{"formula": "MnC18N5H16O4", "sg": "P-1, #2", "case": "uniaxial strain ε = +4.5% along [001]", "xc": "RS-DDH", "largest local magnetic moment (spin contribution) [μB]": 3.453}
{"formula": "AmCl3", "sg": "P63/m", "xc": "LDA+U", "largest local magnetic moment (spin contribution) [μB]": 5.763}
{"formula": "Ti2VSi2C5", "sg": "P3m1, #156", "case": "(11-20) biaxial strain, ε∥ = +3%, ε⊥ = 0", "xc": "DFT-HSE06", "remark": "doubtful: the cells may be in different spin or electronic states, so their differences needn't come from the stated change", "largest local magnetic moment (spin contribution) [μB]": 0.935, "strain-induced change in total energy [meV/atom]": 15.18, "average in-plane normal stress (+ tensile, − compressive) [GPa]": 10.83}
{"formula": "MgLa2FeO6", "sg": "C2/m", "case": "at 6 GPa", "xc": "DFT-r2SCAN", "largest local magnetic moment (spin contribution) [μB]": 1.751}
{"formula": "Ni6YKO8", "sg": "R-3, #148", "xc": "PBE+U", "largest local magnetic moment (spin contribution) [μB]": 1.750}
{"formula": "W3FeS4", "sg": "P-1", "xc": "HSE12s", "largest local magnetic moment (spin contribution) [μB]": 3.617}
{"formula": "GaRuCl6", "sg": "R-3, #148", "case": "-1.5% (0001) biaxial strain", "xc": "DFT-r2SCAN", "largest local magnetic moment (spin contribution) [μB]": 0.749, "strain-induced change in total energy [meV/atom]": 2.215, "average in-plane normal stress (+ tensile, − compressive) [GPa]": -1.174}
{"formula": "Pb2MnWO6", "sg": "C2/m", "case": "spins parallel", "xc": "BEEF-vdW", "largest local magnetic moment (spin contribution) [μB]": 4.422}
{"formula": "VS3", "sg": "P-1", "case": "+4.5% shear strain between [100] and [010]", "xc": "BEEF-vdW", "largest local magnetic moment (spin contribution) [μB]": 1.021}
{"formula": "C10H12Cl2CuN4O2", "sg": "P-1, #2", "xc": "r²SCAN+D3(BJ)", "largest local magnetic moment (spin contribution) [μB]": 0.600}
{"formula": "InCo6Sb", "sg": "P4/mmm, #123", "xc": "DFT-r2SCAN", "largest local magnetic moment (spin contribution) [μB]": 1.781}
{"formula": "TiMnF6", "sg": "R-3, #148", "xc": "PBEsol+SOC", "largest local magnetic moment (spin contribution) [μB]": 4.504, "magnitude of the largest atomic orbital magnetic moment [μB]": 0.001}
{"formula": "Fe2K6O5", "sg": "Cm, #8", "case": "under uniaxial strain of +1.6% in the [001] direction, other dimensions fixed", "xc": "DFT-r2SCAN", "largest local magnetic moment (spin contribution) [μB]": 3.458, "strain-induced change in total energy [meV/atom]": 0.519, "σ_uniaxial (tensile > 0) [GPa]": 0.733}
{"formula": "AmO2", "sg": "Fm-3m", "xc": "PBEsol+SOC", "largest local magnetic moment (spin contribution) [μB]": 4.847, "magnitude of the largest atomic orbital magnetic moment [μB]": 1.617}
{"formula": "wolframite-type MoNiO4", "xc": "DFT-HSE06", "largest local magnetic moment (spin contribution) [μB]": 1.715, "median optical transition energy [eV]": 6.804, "experiment": "MoNiO4 (C2/m): ordered moment = 1.62 μB (for Ni, 1.5 K, neutron powder diffraction)"}
{"formula": "CaFeTeO6", "sg": "P312", "case": "spins up-up-down", "xc": "TASK", "largest local magnetic moment (spin contribution) [μB]": 3.544}